DFT results

monoclinic Na$_{2}$H$_{2}$F$_{3}$(HF$_{2}$) (Cm) / HSE06 hybrid DFT / formation energy: -2.2 eV per atom
rutile HfO$_{2}$ / r2SCAN+rVV10 / formation energy: -3.8 eV per atom [experiment: HfO2 (hafnia): formation enthalpy -1113 kJ/mol (298.15 K)]
trigonal La$_{2}$Pt$_{4}$InPb intermetallic (P$\bar{3}$m1) / r2SCAN meta-GGA / formation energy: -0.9 eV per atom
LiPdS (P4/nmm) / r2SCAN meta-GGA / formation energy: -0.6 eV per atom
LiAg2TiCl6 (C2/m) / r2SCAN+U+rVV10 / formation energy: -1.4 eV per atom
rhombohedral Hg$_{2}$PtF$_{6}$ (mercury platinum fluoride) (R$\bar{3}$) / r2SCAN+rVV10 / formation energy: -1.5 eV per atom
rhombohedral LuMn$_{5}$Sb$_{6}$ (lutetium manganese antimonide) (R$\bar{3}$) / r2SCAN meta-GGA / formation energy: -0.3 eV per atom
monoclinic NaCrTi$_{2}$O$_{6}$ (sodium chromium titanium oxide) (C2/m) / r2SCAN+rVV10 / formation energy: -2.9 eV per atom
Li2ThF6 (P321) / PBE0 / formation energy: -3.7 eV per atom
6R-CaGe$_{2}$ (R$\bar{3}$m) / r2SCAN+rVV10 / formation energy: -0.6 eV per atom
tetragonal TaNbS (tantalum niobium sulfide) (P4/nmm) / r2SCAN+rVV10 / formation energy: -0.7 eV per atom
rhombohedral Au$_{2}$HgIn$_{2}$Sn intermetallic (R3m) / r2SCAN meta-GGA / formation energy: -0.2 eV per atom
hexagonal Pt$_{2}$InSn intermetallic (P$\bar{6}$m2) / r2SCAN meta-GGA / formation energy: -0.6 eV per atom
tetragonal NaMnH$_{3}$ (sodium manganese hydride) (P4/mmm) / r2SCANh / formation energy: -0.2 eV per atom
tetragonal SrZrAsH (P4/nmm) / DFT (PBEsol) / formation energy: -0.8 eV per atom
orthorhombic NiIr$_{4}$ intermetallic (Immm) / r2SCAN meta-GGA / formation energy: 0.0 eV per atom
tetragonal KCdAs (potassium cadmium arsenide) (P4/nmm) / r2SCAN+rVV10 / formation energy: -0.6 eV per atom
monoclinic SiCl$_{4}$ (P2$_{1}$/c) / r2SCAN+D4 / formation energy: -1.5 eV per atom
MoNi4 (I4/m) / r2SCAN meta-GGA / formation energy: 0.0 eV per atom
tetragonal Gd$_{3}$Ta$_{2}$N$_{6}$ (gadolinium tantalum nitride) (I4/mmm) / r2SCAN meta-GGA / formation energy: -1.6 eV per atom
tetragonal Ti$_{3}$Ta$_{2}$N$_{6}$ (titanium tantalum nitride) (I$\bar{4}$m2) / r2SCAN meta-GGA / formation energy: -1.6 eV per atom
HfMo2 (P63/mmc) / r2SCAN meta-GGA / formation energy: -0.1 eV per atom [experiment: HfMo2 (Fd-3m): formation enthalpy -19.2 kJ/mol (powder, high-temperature direct synthesis calorimetry)]
rhombohedral Ba$_{3}$GaSiH$_{5}$ (R3m) / r2SCAN meta-GGA / formation energy: -0.6 eV per atom
cubic CaMn$_{3}$Ge$_{4}$O$_{12}$ (Im$\bar{3}$) / r2SCAN meta-GGA / formation energy: -2.0 eV per atom
orthorhombic LiAsO$_{3}$ (Pnna) / r2SCANh / formation energy: -1.7 eV per atom
triclinic Be$_{2}$(HSO$_{4}$)$_{2}$(SO$_{4}$) (P1) / DFT (PBE) / formation energy: -1.5 eV per atom
triclinic Y$_{2}$Cu$_{2}$SeS$_{3}$ (P$\bar{1}$) / r2SCAN meta-GGA / formation energy: -1.6 eV per atom
tetragonal BaZrN$_{2}$ (barium zirconium nitride) (P4/nmm) / r2SCAN meta-GGA / formation energy: -1.5 eV per atom
DyCu4Pb (F-43m) / r2SCAN meta-GGA / formation energy: -0.1 eV per atom
cubic Cs$_{2}$GeBr$_{6}$ (Fm$\bar{3}$m) / DFT (PBE) / formation energy: -1.1 eV per atom
cubic Rh$_{3}$SnB (rhodium tin boride) (Pm$\bar{3}$m) / DFT (PBE) / formation energy: -0.4 eV per atom
triclinic MoS$_{2}$Cl$_{3}$ (P$\bar{1}$) / DFT (PBE) / formation energy: -0.7 eV per atom